{"formula": "trigonal ordered Cd0.25Zn0.75O (11-20)", "sg": "P3m1", "case": "film 5.0 angstroms in thickness", "xc": "GGA-PBE", "electron affinity [eV]": 4.60}
{"formula": "orthorhombic ordered Ta0.25Nb0.75Ru (010)", "sg": "Cmmm", "case": "film 18.0 angstroms in thickness", "xc": "PET-MAD-S 1.6 (machine-learned potential)", "surface energy [J/m²]": 2.99}
{"formula": "trigonal Hf3 S5 Se1", "sg": "P3m1", "case": "neutral missing Se atom, 36-atom simulation cell", "xc": "rev-vdW-DF2", "remark": "doubtful: the moment doesn't fit the electron count, so bands are partly filled on this k-mesh", "theoretical widest gap near the Fermi level [eV]": 0.504, "theoretical gap between filled and empty levels [eV]": 0.000, "measured": "undoped Hf3 S5 Se1 (alloy, P-3m1): band gap = 1.73 eV (300 K, optical absorption edge)"}
{"formula": "rhombohedral O2 Ti3 (10-11)", "sg": "R-3c", "case": "film 8.4 angstroms in thickness", "xc": "GGA-PBE", "work function [eV]": 2.76}